1. AuCoIn2 [P3m1]: DFT (PBEsol) (remark: doubtful) average Fermi velocity 2.767 10⁵ m/s
2. CuSn2O3 [P4mm], +1.5% uniaxial strain along [110], other dimensions held: r2SCAN+D3(BJ) mean nearest-neighbour (NN) spacing 2.087 Å, shortest Sn nearest-neighbour distance 2.205 Å, longest center-to-vertex distance in the Sn coordination polyhedron 2.245 Å
3. Ni₃Nb [R3̄m]: OFR2 N(E) within ~0.4 eV of EF 0.829 states/eV per atom
4. VHfSb [I4/mmm]: DFT (PBEsol) softest optical mode frequency at q = 0 (negative if unstable) 76.87 1/cm
5. Zn₃Sn₂CdO₆ [P4mm]: rev-vdW-DF2 ΔEf -1.15 eV atom⁻¹
6. IrCo₇ [P4/mmm]: HSE06 hybrid DFT (remark: doubtful: the cell isn't fully relaxed) ΔEf -0.24 eV atom⁻¹
7. Nb4Mo [I4/m]: PET-OMat-S (machine-learned potential) Hill shear modulus 23.49 GPa, E_Hill 67.60 GPa, elastic modulus C11 226.3 GPa, elastic modulus C12 175.5 GPa, elastic modulus C13 145.1 GPa, elastic modulus C33 272.8 GPa
8. Ni₃RuCu₃Mo [Pmm2]: HSE06 hybrid DFT N(E) within ~0.4 eV of EF 0.640 states/eV per atom
9. C₁₈H₁₀Br₂N₂O₄ [P2₁/c], at p = 1 GPa: rVV10 (remark: doubtful: the cell's symmetry or starting geometry may have kept it from a lower structure; without LO-TO splitting) top zone-centre optical mode 3160 1/cm
10. Al₁₂Pt₃Co [P4/mmm], -0.75% biaxial strain parallel to (001): PET-MAD-S 1.6 (machine-learned potential) volume 14.1 A^3/atom
11. orthorhombic LaTiO3 [Pnma], -1.6% uniaxial strain along [001]: DFT (PBEsol) volume 12.0 A^3/atom; vs measured: unstrained LaTiO3 (Pnma): volume 12.52 Å³/atom (diffraction)
12. CuNiLa₂Ge₂ [P6̄m2], -1% biaxial strain parallel to (0001): MACE-MPA-0 (machine-learned potential) volume 21.8 A^3/atom